{"formula": "Ni₅Pd", "sg": "C2/m", "case": "magnetic ordering: ferromagnetic", "xc": "r2SCAN", "net magnetic moment μ [μB per atom]": 0.68}
{"formula": "CSe₂", "sg": "P4₂/mnm", "case": "pressure: 1 GPa", "xc": "SOGGA", "remark": "doubtful", "effective mass of electrons [m_e]": 0.87}
{"formula": "Ge₁₃SiC₂", "sg": "Cm", "case": "-3% strain applied along the [001] axis", "xc": "r2SCAN", "V/N [Å³ per atom]": 19.2}
{"formula": "In4AlP3SbAs", "sg": "Cc", "case": "P1 order with 100% unlike pairs", "xc": "vdW-DF2", "remark": "doubtful: it includes the strain energy of another functional's geometry", "energy relative to the ordered Cm structure [meV atom⁻¹]": 0.921}
{"formula": "MnTe", "sg": "I-4m2", "xc": "PBEsol", "V/N [Å³ per atom]": 28.9, "measured": "MnTe (P63/mmc): volume 24.89 Å³/atom (diffraction)"}
{"formula": "ZrHfO₄", "sg": "Cmmm", "xc": "SevenNet-0 (machine-learned potential)", "ΔEf [eV atom⁻¹]": -3.45}
{"formula": "CmCl3", "sg": "P63/m", "xc": "PBEsol", "frequency of the lowest Γ-point optical mode (negative values denote imaginary frequencies) [cm-1]": 65.00}
{"formula": "Fr3YLu2S6", "sg": "C2/m", "case": "at 2 GPa", "xc": "HSE06", "V/N [Å³ per atom]": 27.9}